crystal & symmetry & system & theory & remark & result & experimental value \\
\hline
TiSn2SSe5 & P3m1 & - & PBE+D3(BJ) & - & a 3.706 Å; c-axis length 17.83 Å & - \\
tetragonal silver gallium telluride & I-42d, #122 & zinc substituting for silver, substituted fraction x = 1/8 & r²SCAN & - & substitution energy 0.42 eV & - \\
trigonal Ta3Nb3Ru2C4 & P-3m1, #164 & germanium substituting for ruthenium, 25% Ge doping & r²SCAN & - & electronic density of states near the Fermi level (within about 0.4 eV) 0.497 states/eV per atom & - \\
TiNbGe2Si2 & C2 & - & PW91 & - & electronic density of states near the Fermi level (within about 0.4 eV) 0.308 states/eV per atom & - \\
orthorhombic tantalum pentoxide(010) & Cmmm, #65 & 19.5 Å thin film & PW91 & - & electron affinity (EA) 4.54 eV & Ta2O5 (phase not stated): electron affinity 3.3 eV \\
ZrTiCoSi2 & I-4m2 & - & GGA-PBE & - & a 3.802 Å; c-axis length 10.68 Å; crystal density 5.467 g/cc; average nearest-neighbor distance ⟨d_NN⟩ 2.484 Å; separation of the closest pair of atoms 2.318 Å & - \\
wurtzite MgSe & P63mc & - & PW91 & - & volume 27.5 Å^3/atom & - \\
cubic ordered GaAs0.75P0.25 & P-43m, #215 & neutral vacant arsenic site, 32-atom supercell & PBEsol+D3 & doubtful & total spin magnetic moment of the cell 0.124 μB; largest on-site spin moment 0.007 μB & - \\
trigonal NiTeSe(11-20) & P3m1, #156 & 7.5 Å thin film & r²SCAN & - & electronic density of states near the Fermi level (within about 0.2 eV) 0.566 states/eV per atom & - \\
rutile hafnium oxide & P42/mnm, #136 & - & MACE-MPA-0 (machine-learned potential) & - & volume 12.7 Å^3/atom & HfO2 (P21/c): volume 11.53 Å³/atom (diffraction) \\
monoclinic ordered SnS1.5Se0.5 & Cm, #8 & 2D form, 1 ML & r2SCAN+rVV10 & doubtful & electron affinity (EA) 5.15 eV & - \\
monoclinic manganese phosphorus trisulfide & C2/m, #12 & vanadium substituting for manganese, substituted fraction x = 1/6 & TPSS & - & total spin magnetic moment of the cell 2 μB; largest on-site spin moment 4.244 μB & - \\
tetragonal BaLiTeF(100) & P4/nmm, #129 & 8.9 Å thin film & rSCAN & doubtful: it includes the strain energy of another functional's geometry & surface energy 0.61 J/m2 & - \\
beta-AlGaO3 & C2/m, #12 & - & GGA-PBE & - & volume 10.2 Å^3/atom & - \\
monoclinic MoSTe & Cm, #8 & 2D form, 3-layer-thick film & HSE06@PBE & - & theoretical lowest direct band-gap energy E_dir 1.064 eV & - \\
rhombohedral indium fluoride & R-3c, #167 & tin substituting for indium, substituted fraction x = 1/8 & GGA-PBEsol & doubtful: it includes the strain energy of another functional's geometry & substitution energy 1.21 eV & - \\
rock-salt cadmium oxide(110) & - & 15.2 Å thin film & GGA-PBEsol & - & work function 5.03 eV & - \\
orthorhombic WMo2(010) & Cmmm, #65 & 19.8 Å thin film & r2SCAN+rVV10 & - & work function 4.83 eV & - \\
MgFeF4 & - & (100) slab, approximately 10 Å in thickness, {110}-oriented with respect to the parent tetragonal axes & GGA-PBEsol & - & work function 5.29 eV & - \\
rhombohedral K4HgAsP & R3m, #160 & - & AM05 & - & isotropic aggregate V_P 3.149 km s⁻¹; polycrystalline transverse sound velocity 1.742 km s⁻¹; elastic-constant Debye temperature T_D 174.0 K & - \\
trigonal Te & P3121 & - & GGA-PBEsol & - & a 4.297 Å; c-axis length 5.949 Å; crystal density 6.683 g/cc & a = 4.45, c = 5.92 Å (hexagonal), density 6.25 g/cm³ (hexagonal chains, 298 K) \\
HfSTe & - & sheet, under +2% of biaxial strain in its plane & GGA-PBEsol & doubtful & IP 4.80 eV & - \\
MgAl2O4 spinel & Fd-3m & - & HSE06+D3(BJ) & - & theoretical E_g 7.03 eV & - \\
hexagonal germanium & P63/mmc, #194 & - & GGA-PBEsol & - & a 2.953 Å; c-axis length 9.818 Å; crystal density 6.508 g/cc; average nearest-neighbor distance ⟨d_NN⟩ 2.953 Å; separation of the closest pair of atoms 2.953 Å & Ge (Fd-3m): density 5.33 g/cm³ (300 K) \\
InGa3As2Sb2 & P3m1 & - & PET-MAD-S 1.6 (machine-learned potential) & - & formation energy from the elements -0.25 eV/atom & - \\
tetragonal Y2Sc2InN5 & I4mm, #107 & - & GGA-PBE & doubtful: it includes the strain energy of another functional's geometry & formation energy from the elements -1.53 eV/atom & - \\
galena (PbS) & Fm-3m & (110) surface, 14.6 Å film & r2SCAN+rVV10 & - & surface energy 0.61 J/m2 & - \\
SnSiGe2 & P3m1 & In substituting for Sn (next to 4 Ge), 1 in 8 & GGA-PBE & - & substitution energy 0.25 eV & - \\
monoclinic ZrTiN2Cl2 & P2/m, #10 & 2D form, 2-layer-thick film & HSEsol & - & theoretical E_g 2.02 eV & - \\
monoclinic AlSc2InN4 & P2/m, #10 & - & TPSS & - & theoretical E_g 1.43 eV & - \\
trigonal CdHgSSe & P3m1, #156 & neutral selenium on the mercury site, 36-atom supercell, referenced to the pure elements & PET-MAD-S 1.6+D3(BJ) (machine-learned potential) & - & ΔE_f 1.91 eV & - \\
monoclinic HfZrSeS5 & Pm, #6 & 2D form, 2-layer-thick film & PBE+D3(BJ) & - & average nearest-neighbor distance ⟨d_NN⟩ 2.387 Å; distance between the outermost atomic planes 15.20 Å; mean interlayer distance 9.065 Å & - \\